Calculated properties

- Tl$_{6}$Sr$_{3}$As$_{4}$P$_{2}$ in #2: PBEsol volume per atom 28.6 A^3/atom
- Rb4CdZnSn2 in C2/m, Ag substituting for Zn, 1 in 4: PBEsol ΔE$_{sub}$ 0.35 eV
- full-Heusler AlCo$_{2}$Mn (1 1 0) surface, 4.0 Å thick: PBEsol E$_{surf}$ 2.67 J m⁻²
- AuGaTe3 in P-1, (010) surface, 12.8 Å film: r²SCAN (remark: doubtful: the gap is so narrow that the bands may be crossed or inverted) theoretical electronic band gap 0.13 eV
- ZrCu$_{2}$F$_{8}$ (1 0 1) surface in #97, 4.7 Å thick: HISS conduction band minimum below the vacuum level 4.21 eV
- TiCsSeS$_{2}$ (1 0 0) surface in #2, 5.4 Å thick: HSE06 E$_{surf}$ 0.21 J m⁻²
- In$_{2}$Au$_{3}$Sb in #12, neutral interstitial H ($\mathrm{H_{i}}$), 36-atom simulation cell, with respect to the elemental phases: PBEsol formation energy E$_{f}$ 0.69 eV
- Al$_{2}$GaB$_{2}$As$_{5}$ (11-20) surface in #160, 3.8 Å thick: PET-OMat-S+D3(BJ) (machine-learned potential) E$_{surf}$ 0.64 J m⁻²
- WV2O6 in P42/mnm, (100) surface, 4.6 Å film: HSE06 max. atomic spin moment m$_{s}$ 1.546 μB
- InMgSiN$_{3}$ in #9: HSE06 volume per atom 12.0 A^3/atom
- ZnPt$_{7}$Ca$_{2}$P$_{3}$ in #119, Pd at the Pt position (PdPt) (site 1 of 4), substituted fraction x = 1/14: r²SCAN DOS near E$_{F}$ (about ±0.4 eV) 0.304 states/eV per atom
- Au$_{3}$Zr (1 0 0) surface in #59, 7.2 Å thick: HISS+SOC theoretical electronic band gap 0.00 eV
- Mg4Rh2AuCu in R-3m, Cd substituting for Mg (14-fold site), 1 in 16: r2SCAN+SOC DOS near E$_{F}$ (about ±0.4 eV) 0.365 states/eV per atom
- ordered Hf$_{0.6}$Ti$_{0.4}$N (0 0 1) surface in #139, 11.0 Å thick: HSE06 (remark: doubtful) work function φ 2.06 eV
- Zn$_{2}$Cu$_{2}$Ca in #139: BLYP DOS near E$_{F}$ (about ±0.2 eV) 0.467 states/eV per atom
- Mo$_{2}$Ti$_{3}$, (0001)-oriented film, ≈9-Å-thick layer, film plane {111} in the underlying cubic frame, outermost Ti exchanged for Mn: PBEsol work function φ 4.62 eV
- OsWMoTe$_{4}$ in #2: r2SCAN+rVV10 (remark: doubtful: it includes the strain energy of another functional's geometry) energy of mixing ΔE$_{mix}$ (reference states: Mo$_{2}$OsTe$_{4}$ and W$_{2}$OsTe$_{4}$, both in space group P-1) -2.559 meV atom⁻¹
- VBa$_{2}$PO$_{7}$ in #8, neutral O self-interstitial ($\mathrm{O_{i}}$), 33-atom simulation cell, with respect to the elemental phases: PBEsol formation energy E$_{f}$ 0.52 eV
- AgLaSrSe$_{3}$ in #11: PBEsol hole effective mass (harmonic mean over directions) 0.440 mₑ
- Hg$_{4}$Cd$_{2}$S$_{3}$Se$_{3}$ in #8: LDA formation enthalpy -0.33 eV atom⁻¹
- RhPt3Sb8 in R-3, (0001) surface, 11.1 Å film: SOGGA work function φ 4.44 eV
- Sc2CuS2Te2O14 in P-1: HSE06 max. atomic spin moment m$_{s}$ 0.748 μB
- ZnMoO4 in P2/c, Mn substituting for Zn, 1 in 4: HSE06 theoretical largest E$_{g}$ near the Fermi energy 2.413 eV, theoretical HOMO-LUMO gap 2.413 eV, M$_{tot}$ per cell 5 μB, max. atomic spin moment m$_{s}$ 4.331 μB [measured: undoped ZnMoO4 (P2/c): band gap 3.17 eV (powder, diffuse reflectance)]
- NaK$_{2}$I$_{3}$ (1 0 0) surface in #71, 4.8 Å thick: r²SCAN conduction band minimum below the vacuum level 1.51 eV